DFT results

Crystal & Space group & System & experiment & Theory & Remark & Mean atomic volume [Å3/atom] \\
\hline
orthorhombic Ag$_3$Sn & - & - & volume = 18.49 Å³/atom (diffraction) & DFT (r2SCAN) & - & 18.8 \\
BaCe$_4$Y$_4$ & I4/mmm, tetragonal & - & - & hybrid DFT (HSE06) & - & 33.6 \\
TaSiGe & P3$_1$12, trigonal & -0.8% uniaxial strain parallel to [0001] & - & hybrid DFT (HSE06) & - & 15.1 \\
Na$_2$SnF$_6$ & P$\bar{3}$1m, trigonal & - & - & DFT-PBEsol & - & 13.8 \\
TiSHCl & R3m, rhombohedral & - & - & HSE06+D3 & - & 14.6 \\
C$_2$H$_8$CdI$_2$N$_4$Se$_2$ & P2$_1$/c, monoclinic & - & - & SevenNet-l3i5+D3(BJ) (machine-learned potential) & - & 15.9 \\
Ag$_3$ZrSe$_4$ & Pc, monoclinic & - & - & PET-OMat-S (machine-learned potential) & - & 28.3 \\
AlTi$_2$BiO$_6$ & I4mm, tetragonal & - & - & DFT-PBEsol & doubtful & 13.1 \\
Na$_2$MnTeO$_6$ & R3, rhombohedral & FM state & - & DFT-PBEsol & - & 12.1 \\
LuCu6O8 & Fm-3m & - & - & DFT-PBEsol & - & 12.8 \\
GeSnO2Br2 & P4mm & - & - & r2SCAN+rVV10 & - & 18.1 \\
MgBeZn$_4$S$_6$ & Cm, monoclinic & - & - & PET-MAD-S 1.6 (machine-learned potential) & - & 19.1 \\
Cs2PtF6 & P-3m1 & - & - & SCAN & - & 18.3 \\
Pd$_2$NiSi$_2$ & P3m1, trigonal & - & - & DFT (r2SCAN) & - & 15.3 \\
Mg$_4$LaAl$_3$ & P4/mmm, tetragonal & (100) biaxial strain, ε = -2% & - & hybrid DFT (HSE06) & - & 23.5 \\
SrAu$_2$Al$_2$ & P4/nmm, tetragonal & - & - & WC & - & 21.0 \\